DFT results

## Sr2OTe (space group P4/nmm)
HSEsol results
V/N: 30.2 Å3/atom

## Ba5Bi2O2 (space group P4/mmm)
DFT (r2SCAN) results
V/N: 34.5 Å3/atom

## zinc-blende magnesium selenide
r²SCAN+rVV10 results
V/N: 26.0 Å3/atom

## CaMg4Ag2 (space group P42/mnm)
DFT (r2SCAN) results
V/N: 22.7 Å3/atom

## GaSiO3 (space group P-31m)
r²SCAN0 results
V/N: 11.2 Å3/atom

## Heusler Co2ZrSn
DFT (r2SCAN) results
V/N: 15.3 Å3/atom
measured: volume 15.13 Å³/atom (diffraction)

## Sc2PdGe (space group P21/m)
DFT (r2SCAN) results
V/N: 19.2 Å3/atom

## Sc4Zn3In (space group R-3m)
DFT (r2SCAN) results
V/N: 19.5 Å3/atom

## orthorhombic LuGaO3
hybrid DFT (HSE06) results
V/N: 10.7 Å3/atom

## Nb2Mo2C3 (space group C2/m)
DFT (r2SCAN) results
V/N: 12.1 Å3/atom

## Fe6Sn23 (space group Fm-3m)
DFT (r2SCAN) results
V/N: 23.0 Å3/atom

## Hf3Co4Si4 (space group Immm)
DFT (r2SCAN) results
V/N: 13.7 Å3/atom

## wurtz-stannite Li2CdGeO4
hybrid DFT (HSE06) results
V/N: 11.7 Å3/atom
measured: volume 11.65 Å³/atom (diffraction)

## Zn2NiSeO6 (space group R3)
r²SCAN+U results
V/N: 9.8 Å3/atom

## La6WO12 (space group R-3)
r²SCAN+rVV10 results
V/N: 15.9 Å3/atom

## D022-TiGa3
DFT (r2SCAN) results
V/N: 15.5 Å3/atom
measured: volume 15.67 Å³/atom (diffraction)